DFT results

With DFT (PBEsol), we obtain for CdBe3Te4 (space group Pmm2) a ΔE_f of -0.32 eV/atom.

Calculations on Zr2Pd3Si (space group R-3m) with DFT (PBEsol) yield an average volume per atom of 16.2 Å3/atom.

With DFT (LDA), we obtain for YTiRuAg (space group P4mm) a DOS within ~0.2 eV of E_F of 0.888 states/eV per atom and a Fermi-surface average of v_F of 3.117 10⁵ m/s.

With DFT (r2SCAN), we obtain for Hg3Zn3Se4Te2 (space group Cm) (at a pressure of 1 GPa) (remark: without LO-TO splitting) a highest optical phonon frequency at Γ of 211 cm^-1.

With DFT (LDA), we obtain for KTlSeS (space group Ima2) (uniaxially strained by +2.25% along [010], zero transverse strain) a theoretical minimum direct energy gap of 1.151 eV.

Calculations on BaGeN (space group R-3m) with DFT (LDA) yield a ΔE_f of -0.09 eV/atom.

Calculations on Sc2InAlN4 (space group Pm) (+1% biaxial strain in the (010) plane) with PET-OMAD-S (machine-learned potential) yield an average volume per atom of 13.5 Å3/atom.

Calculations on WMo2 (space group P4/nmm) (at the lattice parameters of TaMo2) with DFT (LDA) yield a DOS within ~0.2 eV of E_F of 0.597 states/eV per atom.

With DFT (r2SCAN), we obtain for CsScS2O8 (space group P-3m1) a ΔE_f of -2.23 eV/atom. Experiment gives CsScS2O8 (phase not stated) a formation enthalpy of -2.239 eV/atom.

Calculations on Y2NiZn (space group P4/mmm) (at the lattice parameters of Y2AuZn) with DFT (r2SCAN) yield a theoretical VBM–CBM gap of 0.00 eV.

With PET-OMat-S (machine-learned potential), we obtain for CsRbHCl (space group R3m) (+1.6% biaxial strain in the (0001) plane) an average volume per atom of 36.6 Å3/atom.

Calculations on Ba3Lu4O9 (space group R32) with vdW-DF-cx yield a theoretical minimum direct energy gap of 3.187 eV. Measurements on Ba3Lu4O9 (R3) find a band gap of 5.64 eV (powder, diffuse reflectance).